| crystal | space group | method | remark | result | measured |
|---|---|---|---|---|---|
| φ-AgIn2 | I4/mcm | DFT-r2SCAN | - | average volume per atom 22 Å³ per atom | volume 22.17 Å³/atom (diffraction) |
| F-43m YNiSb(110) grown on Immm CsS(101) | - | r²SCAN+rVV10 | - | work of interfacial separation 1.64 J m-2; shortest interfacial contact distance 2.30 Å; dipole-induced potential shift at the interface 2.80 eV | - |
| Mo3Si on AlP(110) | - | r²SCAN with HSE06 band edges | this method failed a lab check: a barrier's change between two contacts on one III–V crystal; this method failed a lab check: a barrier's change between two nitrides or other such compounds on Si or Ge | ΦBn 0.641 eV; ΦBp 1.62 eV | - |
| P63/mmc magnesium(10-11) grown on Pnma dicalcium germanide (001) | - | r²SCAN+rVV10 | this method failed a lab check: work of separation | work of interfacial separation 1.05 J m-2 | - |
| P63/mmc carbon(0001) grown on R-3m KNdS2(10-14) | - | r²SCAN+rVV10 | this method failed a lab check: work of separation | work of interfacial separation 0.320 J m-2 | - |
| BaZnAsF | P4/nmm | evGW0 from r²SCAN | - | minimum direct band gap (evGW0) 1.42 eV | - |
| Be3Ti/a-HfO2 interface | - | DFT-r2SCAN | a learned potential made the glass; this method failed a lab check: effective work function on HfO₂ | Φm,eff 3.66 eV | - |
| PtSTe on BiBrTe | - | HSE06 with r²SCAN's spin-orbit shift | - | calculated band gap Eg of BiBrTe 1.41 eV; calculated band gap Eg of PtSTe 1.23 eV | - |